{"compound": "BiSbS3", "space_group": "R3m", "method": "PBE+D3(BJ)", "calculated min. direct gap [eV]": 0.393}
{"compound": "GaBP2", "space_group": "R3m", "system": "(11-20) surface, 7.0 Å film", "method": "HSE06@PBE", "calculated min. direct gap [eV]": 1.831}
{"compound": "Cd5Se2Te3", "space_group": "Cm", "method": "LDA", "calculated min. direct gap [eV]": 0.168}
{"compound": "HgMgO2", "space_group": "P3m1", "system": "(11-20) slab, 6.7-Å-thick slab", "method": "PBE", "calculated min. direct gap [eV]": 1.565}
{"compound": "Mo3Se2S4", "space_group": "P1", "method": "HSE06@PBE", "calculated min. direct gap [eV]": 1.535}
{"compound": "Li3AuS2", "space_group": "Ibam", "method": "GLLB-SC", "calculated min. direct gap [eV]": 4.155}
{"compound": "γ-SnF2", "space_group": "P41212", "system": "(001) slab, 12.4-Å-thick slab", "method": "HSE06", "calculated min. direct gap [eV]": 5.048}
{"compound": "Al3In3SbP2As3", "space_group": "P31m", "system": "(10-10) slab, 12.4-Å-thick slab", "method": "r2SCAN", "calculated min. direct gap [eV]": 1.591}
{"compound": "In4TeSe2S", "space_group": "Pm", "system": "isolated sheet, 2 layers thick", "method": "LDA", "calculated min. direct gap [eV]": 0.940}
{"compound": "GaPO4", "space_group": "I-4", "system": "(100) slab, 7.5-Å-thick slab", "method": "HSE06@PBE", "calculated min. direct gap [eV]": 4.864, "measured": "bulk GaPO4 (P3121): band gap = 7.1 eV"}
{"compound": "Ga3InSe2S2", "space_group": "Pm", "system": "isolated sheet, 1 ML", "method": "HSE06@PBE", "calculated min. direct gap [eV]": 2.875}
{"compound": "alpha-LiGaO2", "space_group": "R-3m", "system": "(11-20) surface, 8.7 Å film", "method": "HSE06@PBE", "calculated min. direct gap [eV]": 4.411, "measured": "bulk LiGaO2 (Pna21): band gap = 5.2 eV"}
{"compound": "GaInSeTe", "space_group": "R3m", "system": "isolated sheet, 2 layers thick", "method": "HSE06@PBE", "calculated min. direct gap [eV]": 1.683}
{"compound": "wurtzite InP", "space_group": "P63mc", "system": "(11-20) surface, 8.3 Å film", "method": "PBE", "calculated min. direct gap [eV]": 1.510, "measured": "InP (P63mc): band gap = 1.42 eV (nanostructure, 300 K, photoluminescence)"}
{"compound": "Mo2Ta2O11", "space_group": "R-3m", "system": "isolated sheet, 2 layers thick", "method": "PBE", "calculated min. direct gap [eV]": 2.651}
{"compound": "BN", "space_group": "P-6m2", "method": "HSE06", "calculated min. direct gap [eV]": 5.800, "measured": "BN (hexagonal (layered), P63/mmc): smallest direct gap = 6.42 eV (film, 300 K, photocurrent excitation spectroscopy)"}
{"compound": "chalcopyrite NaPN2", "method": "r2SCAN", "calculated min. direct gap [eV]": 5.452}
{"compound": "rhombohedral MoS2", "system": "isolated sheet, 3 layers thick", "method": "r2SCAN", "calculated min. direct gap [eV]": 1.733}
{"compound": "AlSc3N4", "space_group": "R-3m", "system": "(11-20) slab, 4.7-Å-thick slab", "method": "r2SCAN", "calculated min. direct gap [eV]": 0.294}
{"compound": "ZnCdSe2", "space_group": "R3m", "method": "HSE06@PBE", "calculated min. direct gap [eV]": 1.438, "measured": "ZnCdSe2 (alloy, F-43m): band gap = 2.1 eV (experimental value quoted from Adachi's 2009 compilation)"}
{"compound": "wurtzite AlP", "space_group": "P63mc", "system": "(10-10) slab, 10.0-Å-thick slab", "method": "r2SCAN+rVV10", "calculated min. direct gap [eV]": 2.322, "measured": "bulk AlP (zincblende, F-43m): smallest direct gap = 3.62 eV (300 K, excitonic gap, photoluminescence)"}
{"compound": "Ga3InAs4", "space_group": "Cm", "system": "(010) slab, 10.4-Å-thick slab", "method": "PBEsol", "calculated min. direct gap [eV]": 1.011, "measured": "In0.25Ga0.75As (alloy, F-43m): band gap = 1.18 eV (film, strained on GaAs, optical measurement)"}
{"compound": "TiZrO4", "system": "film, in (100) orientation,, around 10 Å in thickness", "method": "PBE", "calculated min. direct gap [eV]": 2.656}
{"compound": "ilmenite-type SnMgO3", "space_group": "R-3", "method": "HSE06@PBE", "calculated min. direct gap [eV]": 4.328}
{"compound": "RbGeCl3", "space_group": "P21/m", "system": "(100) slab, 5.5-Å-thick slab", "method": "SCAN", "calculated min. direct gap [eV]": 4.293, "measured": "bulk RbGeCl3 (P21/m): optical gap = 3.9 eV (powder, UV-visible absorption edge)"}
{"compound": "delta-GaSe", "space_group": "P63mc", "system": "isolated sheet, 3 layers thick", "method": "vdW-DF2", "calculated min. direct gap [eV]": 1.212, "measured": "GaSe (P63mc): band gap = 2.3 eV (film, 3 layers, 77 K, scanning tunnelling spectroscopy)"}
{"compound": "Ge2Si", "space_group": "P3m1", "method": "PBE", "calculated min. direct gap [eV]": 0.697}
{"compound": "GeSi5", "space_group": "Imm2", "system": "(010) slab, hydrogen-terminated film, 17.4 Å thick", "method": "GLLB-SC", "calculated min. direct gap [eV]": 1.363}
{"compound": "Ga2BSbAs2", "space_group": "P3m1", "system": "(11-20) slab, 9.7-Å-thick slab", "method": "HSEsol", "calculated min. direct gap [eV]": 1.433}
{"compound": "AlAs", "system": "film, in (10-10) orientation,, thickness ≈ 14 Å, P substituted for the outermost As", "method": "HSE06", "calculated min. direct gap [eV]": 2.444}
{"compound": "InAlSb2", "space_group": "R3m", "method": "PBE0@PBE", "calculated min. direct gap [eV]": 1.384}
{"compound": "Ga2SeS", "space_group": "P3m1", "system": "isolated sheet, 2 layers thick", "method": "LDA", "calculated min. direct gap [eV]": 1.469}